Task: estimate the r2SCAN result for Hf₂CO [P3̄m1, no. 164].
Answer: bulk modulus B 220 GPa

Q: What does PBEsol give for LiBC [P6₃/mmc, no. 194] (uniaxial [11̄00] strain of +0.5%)?
A: The average strain perpendicular to the loading direction is -0.033 %.

Experiment gives Ga2AlN3 (alloy, P63mc) a band gap of 4.09 eV (film, photoluminescence peak).
Task: estimate the GLLB-SC result for Ga2AlN3 [P3m1] (+2% biaxial strain in the (0001) plane).
Answer: calculated electronic band gap 3.49 eV

Experiment gives PtS (tetragonal, B17, P42/mmc) a band gap of 0.64 eV (polycrystal, thermal gap, p-type).
Q: What does HSE06 give for tetragonal PtS (uniaxial [001] strain of +1%)?
A: The calculated electronic band gap is 1.60 eV.